{"formula": "Dy3V4Ni9C2", "sg": "P6/mmm, no. 191", "xc": "DFT-PBE", "E_f [eV/atom]": -0.13}
{"formula": "TiTaO4", "sg": "I-4m2, no. 119", "case": "uniaxial strain ∥ [100]: -1%", "xc": "DFT-PBE", "volume [Å^3/atom]": 12.7}
{"formula": "GeSb2Se2Te2", "case": "freestanding sheet", "xc": "RPBE", "remark": "doubtful", "electron affinity (EA) [eV]": 5.08}
{"formula": "CdHgZnTe3", "sg": "Imm2, no. 44", "xc": "Stillinger-Weber (force field)", "Voigt–Reuss–Hill shear modulus [GPa]": 17.77, "isotropic Young's modulus in the Voigt–Reuss–Hill (VRH) scheme [GPa]": 47.21, "ν (Hill average)": 0.328, "speed of sound (longitudinal, polycrystalline) [km s⁻¹]": 3.244, "speed of sound (shear waves, polycrystal) [km s⁻¹]": 1.641, "Debye characteristic temperature from elastic data [K]": 172.7}
{"formula": "TiNbSe4", "sg": "Cmmm, no. 65", "xc": "DFT-PBEsol", "minimum optical phonon frequency ω_min at the Γ point (imaginary modes negative) [cm^-1]": 26.33}
{"formula": "TiRuIrAl", "sg": "P4mm, no. 99", "case": "uniaxial strain ∥ [110]: -1%", "xc": "DFT-PBE", "strain energy [meV per atom]": 1.357, "longitudinal stress in uniaxial tension (+) or compression (−) [GPa]": -3.108}
{"formula": "TiNiP2S6", "sg": "C2, no. 5", "xc": "rev-vdW-DF2", "remark": "doubtful", "hole effective mass (harmonic mean over directions) [m0]": 1.414}
{"formula": "TaSbSe5", "sg": "I4mm, no. 107", "xc": "DFT (LDA)", "average DOS within approximately ±0.2 eV of the Fermi level [states/eV per atom]": 0.436}
{"formula": "corundum-type gallium oxide", "case": "(0001) in-plane biaxial strain of -2.4%", "xc": "DFT-r2SCAN", "static εr": 12.9, "experimental value": "Ga2O3 (alpha, corundum, R-3c): static permittivity 12.14 (film, in the basal plane, 300 K, infrared ellipsometry with LST relation)"}
{"formula": "SnNiTe2", "sg": "R-3m, no. 166", "xc": "vdW-DF", "average DOS within approximately ±0.2 eV of the Fermi level [states/eV per atom]": 0.821, "Fermi velocity averaged over the Fermi surface [10⁵ m/s]": 5.751}
{"formula": "PtPd2NiGe4", "sg": "Pm, no. 6", "case": "uniaxial strain ∥ [100]: -0.5%", "xc": "DFT-PBE", "longest Pt bond length in the first coordination shell [angstrom]": 3.007, "mean transverse normal strain [%]": 0.196}
{"formula": "Sn4SiSe10", "sg": "P-3m1, no. 164", "xc": "optB88-vdW", "calculated Eg [eV]": 0.21}
{"formula": "SrSnS3", "sg": "R3m, no. 160", "case": "under an applied pressure of 4.5 GPa", "xc": "HSE06@PBE", "calculated Eg [eV]": 0.84}
{"formula": "MgGeO3", "sg": "C2/m", "xc": "MACE-MPA-0 (machine-learned potential)", "remark": "without LO-TO splitting", "maximum zone-center phonon frequency (no LO-TO splitting) [cm^-1]": 789, "experimental value": "MgGeO3 (R-3): highest zone-centre phonon 719 cm⁻¹ (powder, 293 K, Raman spectroscopy)"}
{"formula": "KAu3S2", "sg": "C2/m, no. 12", "xc": "DFT-r2SCAN", "d_min(S–first shell) [angstrom]": 2.306, "longest S bond length in the first coordination shell [angstrom]": 2.339}
{"formula": "GeSi2O6", "sg": "C2, no. 5", "case": "uniaxial strain ∥ [001]: +1.2%", "xc": "HSE06@PBE", "calculated Eg [eV]": 6.68}